Simulation summary

## Janus SnSSe (space group P3m1)
PBE+D3(BJ) results
volume: 24.0 A^3/atom

## Al5 In1 P6 (space group Cm)
PET-OMAD-S (machine-learned potential) results
volume: 21.2 A^3/atom

## beta-Ti3Au (space group Pm-3n), -0.8% biaxial strain in the (001) plane
GGA-PBEsol results
volume: 15.8 A^3/atom
experiment: unstrained Ti3Au (Pm-3n): volume = 16.54 Å³/atom (diffraction)

## delta-AuSn
r²SCAN results
volume: 22.9 A^3/atom
experiment: volume = 22.35 Å³/atom (diffraction)

## Au3 In2 Pd3 (space group R-3m)
GGA-PBE results
volume: 17.8 A^3/atom

## AgPt3Au2 (space group C2), -0.8% biaxial strain in the (001) plane
GGA-PBEsol results
volume: 15.8 A^3/atom

## bcc Nb
r²SCAN results
volume: 18.0 A^3/atom
experiment: volume = 18.56 Å³/atom (diffraction)

## lithium niobate-type ZnGeO₃
PBE+D3 results
volume: 10.0 A^3/atom

## TiTaSi4 (space group F222), at 4 GPa
MACE-MPA-0 (machine-learned potential) results
volume: 14.1 A^3/atom

## Al1 Fe4 Ga1 O8 (space group F-43m)
PET-OMat-S (machine-learned potential) results
volume: 10.6 A^3/atom

## Co1 Fe2 Ni3 Pd2 (space group C2/m), +1.6% biaxial strain in the (010) plane
SevenNet-0 (machine-learned potential) results
volume: 12.5 A^3/atom

## C1 Ge2 Si1 (space group P3m1), at 16 GPa
GFN1-xTB (tight binding) results
volume: 16.4 A^3/atom

## Zn1 Zr2 (space group I4/mmm)
GGA-PBE results
volume: 20.4 A^3/atom

## F3 In1 (space group R-3c), at 8 GPa
r²SCAN results
volume: 12.5 A^3/atom
experiment: F3 In1 (R-3c) at ambient pressure: volume = 15.19 Å³/atom (diffraction)

## Hg4ZnSe5 (space group R3m), +0.5% biaxial strain in the (0001) plane
BLYP results
volume: 30.3 A^3/atom

## Hf1 O8 Ti2 V1 (space group Cmmm), +1.6% biaxial strain in the (010) plane
PET-OMat-S (machine-learned potential) results
volume: 11.4 A^3/atom